DFT results

Within r²SCAN, CaI2 (calcium iodide) (Pnnm, No. 58) is found to have a V/N of 41.9 Å^3/atom. β-germanium nitride was studied in PBEsol, where its V/N equals 12.6 Å^3/atom. Within PET-OMat-S (machine-learned potential), Pb5Se3Te2 (C2/m, No. 12) is found to have a V/N of 32.1 Å^3/atom. Within PET-MAD-S 1.6 (machine-learned potential), MgCdZn2S4 (magnesium cadmium zinc sulfide) (P3m1, No. 156) is found to have a V/N of 21.8 Å^3/atom. Within PBEsol, GaZrP2F (Amm2, No. 38) is found to have a V/N of 18.9 Å^3/atom. monoclinic lithium sulfate was studied in SevenNet-0 (machine-learned potential), where its V/N equals 12.3 Å^3/atom. As measured, it has a volume of 11.70 Å³/atom (diffraction). Si3Ge (C2, No. 5) was studied in MACE-MPA-0 (machine-learned potential), where its V/N equals 18.7 Å^3/atom. RuB2 (Pmmn) was studied in PBEsol, where its V/N equals 8.8 Å^3/atom. As measured, it has a volume of 8.97 Å³/atom (diffraction). Ta3Se3S (Cm) was studied in MACE-MPA-0 (machine-learned potential), where its V/N equals 19.1 Å^3/atom. Within r2SCAN+rVV10, AlN (aluminum nitride) (P-6m2, No. 187) is found to have a V/N of 11.8 Å^3/atom. Measurements on AlN (P63mc) find a volume of 10.43 Å³/atom (diffraction). Within EAM (force field), intermetallic WMo3 (P2/m, No. 10) is found to have a V/N of 15.8 Å^3/atom. Within r²SCAN, ScInO3 (Pna21) is found to have a V/N of 11.9 Å^3/atom.